Simulation summary

* AgGeInSe4 (I-4, No. 82), +1% uniaxial strain along [001]: r2SCAN+D3(BJ) volume 26.0 Å³/atom
* Hg2Pb4Se3Te3 (Cm, No. 8): DFT-LDA volume 27.8 Å³/atom
* Cd2CoNi (P4/mmm, No. 123): PET-OMat-S (machine-learned potential) volume 15.3 Å³/atom
* 4H-SnS2 (P63mc): rVV10 volume 23.6 Å³/atom
* Al4N3P (P-43m, No. 215), at 4 GPa: GGA-PBEsol volume 12.3 Å³/atom
* CoTa2 (I4/mcm, No. 140): r2SCAN meta-GGA volume 15.3 Å³/atom [experimental value: volume = 15.49 Å³/atom (diffraction)]
* Al2SnTe (I-42d, No. 122): GGA-PBEsol volume 30.0 Å³/atom
* Sn5PbAs6 (Cm): r2SCAN+D3(BJ) volume 28.1 Å³/atom
* ordered Cd0.25Hg0.75Te (P-4m2, No. 115): N12 volume 35.2 Å³/atom
* Mo2S2SeTe (Cm, No. 8): r2SCAN+D3(BJ) volume 20.2 Å³/atom
* CsRbO2Cl (Cm): MACE-MPA-0 (machine-learned potential) volume 31.1 Å³/atom
* Cl6GeNa2Zn (R3, No. 146): vdW-DF3-opt1 volume 24.9 Å³/atom
* AsNaS2 (Cc, No. 9): r2SCAN meta-GGA volume 23.7 Å³/atom [experimental value: AsNaS2 (P21/c): volume = 23.00 Å³/atom (diffraction)]
* Bi2Na2O2SSe (P4mm, No. 99), -0.75% uniaxial strain along [001]: DFT-LDA volume 18.5 Å³/atom
* CdP2Si (I-42d, No. 122), +1% biaxial strain in the (100) plane: DFT-LDA volume 20.7 Å³/atom
* AlB3P2Sb2 (P3m1, No. 156): GGA-PBEsol volume 16.6 Å³/atom
* B2Co2Hf (I4/mmm, No. 139): PET-OMat-S (machine-learned potential) volume 10.2 Å³/atom
* Al3AsP2 (I-4m2, No. 119), +0.5% biaxial strain in the (110) plane: DFT-LDA volume 20.9 Å³/atom
* O2SrV (C2/m, No. 12): r2SCAN meta-GGA volume 12.9 Å³/atom
* Co4Si (I4/m, No. 87): PET-OMat-S (machine-learned potential) volume 10.7 Å³/atom
* Ta5V (Cmmm, No. 65), +2.25% biaxial strain in the (010) plane: HSE06 hybrid DFT volume 17.7 Å³/atom
* GeKSb (R3m, No. 160): r2SCAN meta-GGA volume 32.1 Å³/atom
* As2BiLa3 (P-3m1, No. 164): MACE-MPA-0 (machine-learned potential) volume 32.0 Å³/atom
* zinc-blende Sn0.5Ge0.5: GGA-PBEsol volume 28.5 Å³/atom